NiSi₃P₄ (I-42m, No. 121) / r²SCAN / lattice constant a 5.167 Å / lattice constant c 10.34 Å; vs measured: a = 5.155, c = 10.345 Å (tetragonal famatinite type, 300 K, powder XRD)
Ga₃Sc₂AlPN₅ (P3, No. 143) / GGA-PBEsol / volume 13 Å³/atom
Al₂PAs (R3m, No. 160) / r²SCAN / calculated band gap 1.7 eV
TaMo₃S₆Se₂ (Pm, No. 6) / DFT-LDA (remark: doubtful) / density of states within about 0.4 eV of the Fermi level 0.256 states/eV per atom
GeSi₅N₈ (Pm, No. 6), neutral vacancy on the Si sublattice (site 3 of 5), 28-atom host supercell / GGA-PBE (remark: doubtful: the moment doesn't fit the electron count, so bands are partly filled on this k-mesh) / net spin moment of the cell 0.657 μB / largest spin moment on one atom 0.432 μB
Y₂Sc₂InN₅ (C2/m, No. 12) / GGA-PBEsol / bulk modulus 183 GPa
MoFeP (Pnma, No. 62) / GGA-PBE / lattice constant a 5.892 Å / lattice constant b 3.673 Å / lattice constant c 6.719 Å / density 8.349 g/cm³ / mean distance to the nearest neighbour 2.289 Å / shortest distance between two atoms 2.217 Å
CdS (Imm2, No. 44), with -1% equibiaxial strain applied parallel to (110) / GGA-PBEsol / lattice constant a 4.083 Å / lattice constant b 4.145 Å / lattice constant c 5.775 Å
FeI2 (P-3m1), neutral I vacancy, 24-atom cell, I-rich / PET-OMat-S (machine-learned potential) (remark: doubtful: it includes the strain energy of another functional's geometry) / defect formation energy 0.5 eV
Cu2WS4 (P-42m), sheet, 4 layers / optB88-vdW / cleavage energy 0.4 J/m2
Bi₂Sb₂S₃Te₃, substitutional Pb on the Sb site (site 1 of 2) in a sheet, sublattice concentration 1/4 / HSE (remark: doubtful) / net spin moment of the cell 0.499 μB / largest spin moment on one atom 0.063 μB
inverse spinel MgGa₂O₄ (Imma, No. 74), substitutional Zn on the Ga site (4-fold site), sublattice concentration 1/16 / HSE06+D3(BJ) / calculated widest gap near the Fermi level 3.944 eV / calculated gap between filled and empty levels 0.246 eV / net spin moment of the cell 1 μB / largest spin moment on one atom 0.214 μB
(110) rock-salt InP surface, 5.9 Å thick layer / GGA-PBE / work function 4.7 eV; vs measured: InP (F-43m): work function 4.65 eV ((110) face)
BeCd₂HgSe₄ (Pm, No. 6) / PET-OMAD-S (machine-learned potential) / volume 25 Å³/atom
HfMoCN (P3m1, No. 156), neutral vacancy on the Mo sublattice, 36-atom host supercell / DFT-LDA / density of states within about 0.4 eV of the Fermi level 0.386 states/eV per atom
(110) CuAu-type NiPt surface, 15.4 Å thick layer / GGA-PBEsol / calculated band gap 0.0 eV; vs measured: bulk Pt0.5Ni0.5 (alloy, disordered fcc, Fm-3m): band gap 0 eV (a metal, no gap)